Simulation summary

r2SCAN meta-GGA run on In₅ZnMg₄ (space group P4/mmm, tetragonal), (110)-oriented surface, 8.9 Å film finished: surface formation energy = 0.6 J/m²
r²SCAN+D3(BJ) run on Se₂S (space group C2, monoclinic) finished: calculated max. energy gap near EF = 1.532 eV, calculated HOMO-LUMO gap = 1.532 eV
DFT (PBEsol) run on PtFe₈ (space group I4/mmm, tetragonal), (100)-oriented surface, 12.8 Å film finished: work function = 4.1 eV
r²SCAN+rVV10 run on ZrAl₂PbO₆ (space group R3, rhombohedral), neutral zirconium-on-lead antisite (Zr(Pb)), 70-atom cell finished: net μ_spin per cell = 2 μB, largest on-site spin moment = 0.515 μB
HSE06 hybrid DFT run on Al₃Cu₂RhZr₃ (space group P31m, trigonal), neutral vacant aluminum site (Vac(Al)), 27-atom cell finished: DOS near EF (about ±0.4 eV) = 0.536 states/eV per atom
rVV10 run on Sb₄S₂SeTe₃ (space group P1, triclinic), chlorine incorporated on the selenium sublattice (Cl(Se)), 1 in 4 finished: calculated max. energy gap near EF = 0.445 eV, calculated HOMO-LUMO gap = 0.000 eV
HSE06 hybrid DFT run on InHf₂Te₄ (space group P2/m, monoclinic), neutral indium-on-hafnium antisite (In(Hf)) (site 2 of 2), 28-atom cell finished: DOS near EF (about ±0.4 eV) = 0.261 states/eV per atom
EAM (force field) run on Pt₄CoFe₃ (space group P4/mmm, tetragonal) finished: shear modulus (VRH average) = 59.67 GPa, Young's modulus (Voigt–Reuss–Hill average) = 164.1 GPa, elastic constant C11 = 325.6 GPa, elastic constant C12 = 148.3 GPa, elastic constant C13 = 198.0 GPa, elastic constant C33 = 235.3 GPa
DFT-LDA run on Na2PbGeSe4 (space group Cm), neutral Na vacancy, 32-atom cell, from the pure elements (remark: doubtful) finished: formation energy E_f = 2.7 eV
HSE06+D3 run on SnCu₂Cl₆ (space group R3, rhombohedral), 2D sheet, 1 layer finished: calculated energy gap = 2.5 eV
HISS run on Y5Al3C4 (space group P4/mbm) finished: DOS near EF (about ±0.4 eV) = 0.207 states/eV per atom
mBEEF run on Ir7Al (space group Fm-3m), Sn substituting for Al, 1 in 4 finished: DOS near EF (about ±0.4 eV) = 0.808 states/eV per atom
DFT-LDA run on LiO (space group Pnma, orthorhombic), (010)-oriented surface, 9.8 Å film finished: calculated lowest direct band-gap energy E_dir = 2.152 eV [experiment: bulk LiO (P63/mmc): optical gap 3.0 eV (powder, 295 K, UV/Vis diffuse reflectance)]
r2SCAN meta-GGA run on Au5Ag2In3 (space group C2/c), (001) surface, 10.3 Å film finished: work function = 4.5 eV
r²SCAN+rVV10 run on WZnMg₂O₆ (space group R3, rhombohedral), gallium incorporated on the magnesium sublattice (Ga(Mg)) (site 2 of 2), 1 in 8 finished: calculated max. energy gap near EF = 2.986 eV, calculated HOMO-LUMO gap = 0.136 eV
SOGGA run on Zn₄Mg₂SSe₅ (space group P3m1, trigonal), aluminum incorporated on the zinc sublattice (Al(Zn)) (site 4 of 4), 25% Al (remark: doubtful) finished: net μ_spin per cell = 0.163 μB, largest on-site spin moment = 0.022 μB